Simulation summary

ferroelectric LiTaO3 (R3c) | DFT-PBEsol | volume: 10.5 Å³ per atom [experiment: volume 10.56 Å³/atom (diffraction)]